Benchmark for K2Mg(CO3)2 (R-3m)

Bulk modulus. Calculations give 49.2 GPa with PBE, 26.6 GPa with revPBE, Reuss's bound, as under hydrostatic pressure, 55.3 GPa with PBE0, 42.2 GPa with revTPSS, Reuss's bound, as under hydrostatic pressure, 60.6 GPa with MS2, 58 GPa with PBEsol, 59.3 GPa with PBE+D3, 74.2 GPa with LDA, 35.3 GPa with revPBE, 53 GPa with AFQMC on the volume (with the RPA's size correction and r2SCAN+rVV10's curve), 67.1 GPa with HSE06+D3, 66 GPa with r2SCAN0, 64.4 GPa with LAK, Reuss's bound, as under hydrostatic pressure and 55.4 GPa with HSE06. Measurements give 57 GPa (single crystal, synchrotron single-crystal XRD in a diamond-anvil cell).

Lattice constant c. Calculations give 17.55 Å with HSE06, 17.84 Å with B3LYP, 17.17 Å with r2SCAN, 17.07 Å with SCAN, 17.84 Å with PBE, 17.59 Å with PBE0, 17.01 Å with vdW-DF3-opt2, 18.6 Å with revPBE, 17.19 Å with r2SCANh, 17.49 Å with revTPSS, 17.06 Å with optB86b-vdW, 16.56 Å with LDA, 16.98 Å with r2SCAN+D3 and 17.22 Å with PBEsol. Experiment gives 17.31 Å (298 K, synchrotron powder XRD) and 17.288 Å (single crystal, synchrotron single-crystal XRD).

Density. Calculations give 2.86 g/cm³ with HSE06+D3, 2.806 g/cm³ with PBEsol, 2.8 g/cm³ with r2SCAN, 2.8 g/cm³ with optB86b-vdW, 2.86 g/cm³ with r2SCAN+rVV10, 2.74 g/cm³ with HSE06 and 2.74 g/cm³ with PBE0. Measurements give 2.671 g/cm³ (single crystal).